Calculated properties

Cs2SrSb4O12 [R-3] / r2SCAN+rVV10 / average volume per atom 16.8 Å3/atom
rock-salt HfN / GGA-PBEsol / average volume per atom 11.4 Å3/atom [experimental value: volume = 11.53 Å³/atom (diffraction)]
Co3Al2Si [P-3m1] / r²SCAN / average volume per atom 11.0 Å3/atom
ordered Sr3Ge0.75Si0.25O2 [P42/nmc] / r²SCAN / average volume per atom 21.7 Å3/atom
Ag2AuF [R3m] / r²SCAN / average volume per atom 15.9 Å3/atom
Na2Sr3LaCuZn4Si5 [R3m] / r2SCAN+rVV10 / average volume per atom 22.4 Å3/atom
Zr6GeSb [P-4] / r²SCAN / average volume per atom 22.2 Å3/atom
Mg2Sb4SiBr8 [P3m1] / r2SCAN+rVV10 / average volume per atom 32.2 Å3/atom